Calculated properties

With PET-MAD-S 1.6 (machine-learned potential), we obtain for Sr2TiNbO6 (space group P4/mmm) an atomic volume of 13 A^3/atom.
With DFT-LDA, we obtain for Al3B3N4As2 (space group Cm) an atomic volume of 14 A^3/atom.
Calculations on MgW (space group Cmmm) with PET-OMat-S (machine-learned potential) yield an atomic volume of 17 A^3/atom. Experimentally, MgW (P2/c) has a volume of 32.58 Å³/atom (diffraction).
Calculations on Ni3Fe (space group Fm-3m) with MACE-MPA-0 (machine-learned potential) yield an atomic volume of 11 A^3/atom. Experimentally, Ni3Fe (Pm-3m) has a volume of 11.14 Å³/atom (diffraction).
With GGA-PBEsol, we obtain for Ta5MoC6 (space group C2/m) an atomic volume of 11 A^3/atom.
With GGA-PBEsol, we obtain for MnSb4 (space group C2/m) an atomic volume of 26 A^3/atom.
Calculations on ordered NiGe0.25Si0.75 (space group Pm) (+1% [100] uniaxial strain) with GFN1-xTB (tight binding) (remark: doubtful: it relaxed to a cell whose proportions differ from the given one's by over 8%) yield an atomic volume of 14 A^3/atom.
With PET-OMat-S (machine-learned potential), we obtain for Ti3Te4 (space group C2/m) ((001) plane strained biaxially by -0.5%) an atomic volume of 24 A^3/atom.
Calculations on ordered Cd3P0.5As1.5 (space group R-3m) with PET-OMAD-S (machine-learned potential) yield an atomic volume of 25 A^3/atom.
Calculations on EuNi5As3 (space group Cmcm) with PBE+U yield an atomic volume of 15 A^3/atom.
With SevenNet-0 (machine-learned potential), we obtain for ordered Ge0.1Si0.9 (space group R3m) an atomic volume of 21 A^3/atom.
With revPBE, we obtain for LiMgIn2 (space group F-43m) an atomic volume of 24 A^3/atom.
With PBE+D3(BJ), we obtain for Nb2W2S7Se (space group Pm) (-3.6% [100] uniaxial strain) an atomic volume of 18 A^3/atom.
With CHGNet 0.3.0 (machine-learned potential), we obtain for indium niobate (InNbO4) (space group P2/c) an atomic volume of 13 A^3/atom. When InNbO4 (P2/c) is measured, the volume is 11.96 Å³/atom (diffraction).
Calculations on RuCuAl4 (space group Cmmm) with optB88-vdW yield an atomic volume of 14 A^3/atom.
With GGA-PBEsol, we obtain for WRh (space group P-6m2) an atomic volume of 15 A^3/atom.
With rVV10, we obtain for PbGeSe3 (space group P3m1) (+1.5% biaxial strain in the (0001) plane) an atomic volume of 26 A^3/atom.
With GFN1-xTB (tight binding), we obtain for NbW3S8 (space group Pmm2) (-0.5% biaxial strain in the (010) plane) an atomic volume of 17 A^3/atom.
Calculations on Ga3AlP2As2 (space group Pm) ((001) plane strained biaxially by -0.8%) with GGA-PBE yield an atomic volume of 22 A^3/atom.
Calculations on SiSn (space group Cm) with GGA-PBEsol yield an atomic volume of 27 A^3/atom.
Calculations on platinum disulfide (PtS2) (space group P-3m1) with optB86b-vdW yield an atomic volume of 18 A^3/atom. Measurements on it find a volume of 18.26 Å³/atom (diffraction).
Calculations on TiZrGe2O8 (space group I-4m2) with MACE-MPA-0 (machine-learned potential) yield an atomic volume of 12 A^3/atom.
Calculations on ordered Sn0.25Ge0.375Si0.375 (space group P3m1) (at 2 GPa) with MACE-MPA-0 (machine-learned potential) yield an atomic volume of 24 A^3/atom.
Calculations on hcp nickel (space group P63/mmc) with revPBE yield an atomic volume of 11 A^3/atom. In the lab, Ni (Fm-3m) shows a volume of 10.94 Å³/atom (diffraction).
Calculations on ordered In0.6Al0.4P (space group I-4m2) with GFN1-xTB (tight binding) yield an atomic volume of 24 A^3/atom.
Calculations on TaSi5C6 (space group P3m1) with PET-OMat-S (machine-learned potential) yield an atomic volume of 11 A^3/atom.
With DFT-LDA, we obtain for Cu2SBr2 (space group Pmmm) an atomic volume of 22 A^3/atom.
Calculations on K2NaMnF6 (space group I4/mmm) with MACE-MPA-0 (machine-learned potential) yield an atomic volume of 15 A^3/atom.
Calculations on Ti2TaNbSi2Ge2 (space group Pmm2) with PET-OMAD-S (machine-learned potential) yield an atomic volume of 15 A^3/atom.
With optB88-vdW, we obtain for RhPt (space group P4/mmm) ((110) plane strained biaxially by -1.6%) an atomic volume of 15 A^3/atom.
Calculations on WC-type tantalum arsenide with GGA-PBE yield an atomic volume of 18 A^3/atom.
With GGA-PBEsol, we obtain for hexagonal Mg2Ni (space group P6222) ((10-10) plane strained biaxially by +1.5%) an atomic volume of 17 A^3/atom. Experimentally, unstrained Mg2Ni (P6222) has a volume of 17.17 Å³/atom (diffraction).